Task: estimate the r2SCAN result for cubic perovskite strontium metasilicate.
Answer: calculated widest band gap in the vicinity of the Fermi level 3.674 eV and calculated ε(lowest unoccupied) − ε(highest occupied) 3.674 eV

Task: estimate the PBE0@PBE result for a sheet of delta-GaSe [P63mc] (1 layer).
Answer: calculated lowest direct bandgap 3.710 eV
Measurements on GaSe (P63mc) find a band gap of 3.0 eV (film, 2 layers, 77 K, scanning tunnelling spectroscopy).

Q: What does GFN1-xTB (tight binding) give for Al2Ga2InP5 [Pm, no. 6]?
A: The isotropic shear modulus μ (Hill approximation) is 32.64 GPa, the Young's modulus E in the Hill approximation is 84.85 GPa, the maximum phonon frequency at Γ (simulation cell) is 393.7 cm-1, the energy of mixing ΔE_mix (reference states: Ga3Al2P5 and In3Al2P5, both in space group Cm) is -58.53 meV/atom, the ν_VRH is 0.300 and the Vickers hardness H_V from an empirical formula is 4.929 GPa.

Q: What does r2SCAN give for a neutral Si vacancy (site 3 of 5) in Co2Ni2Si7Ge [Fmm2] (24-atom cell, from the pure elements)?
A: The energy of formation is 2.18 eV.

Q: What does r2SCAN give for Ga2Zn16Se3S6Te9 [P1, no. 1] (intermediate pair configuration) (remark: doubtful: it includes the strain energy of another functional's geometry)?
A: The pair interaction energy E_int (negative values indicate attraction) is -0.397 eV.

Task: estimate the PET-OMat-S (machine-learned potential) result for a neutral Pt-site vacancy in PtCs2Cl3F3 [Fmm2, no. 42] (36-atom supercell, referenced to the pure elements) (remark: doubtful: the cell's symmetry or starting geometry may have kept it from a lower structure).
Answer: energy of formation 4.65 eV

Q: What does RPBE give for Be at the Al position in AlInPSb [R3m, no. 160] (doped with 14.3% beryllium)?
A: The calculated ε(lowest unoccupied) − ε(highest occupied) is 0.000 eV and the calculated widest band gap in the vicinity of the Fermi level is 0.291 eV.

Task: estimate the r²SCAN+rVV10 result for a two-dimensional crystal of MoTaSe2S2.
Answer: calculated band gap E_g 0.00 eV

Q: What does PBEsol give for SbAs [R3m]?
A: The DOS within ~0.4 eV of E_F is 0.198 states/eV per atom.

Task: estimate the PET-OMat-S (machine-learned potential) result for Ge5C3 [P-43m].
Answer: atomic volume 14.7 Å³/atom

Q: What does vdW-DF-C09 give for the (1 0 0) AlGa2As2Sb surface [Pmn21, no. 31] (6.2 Å thick layer)?
A: The IP is 4.92 eV.

Q: What does PBEsol give for CuNiCo [P3m1, no. 156]?
A: The DOS within ~0.4 eV of E_F is 1.066 states/eV per atom, the spin polarization around the Fermi energy is -62.58 % and the highest spin moment of any atom is 1.585 μB.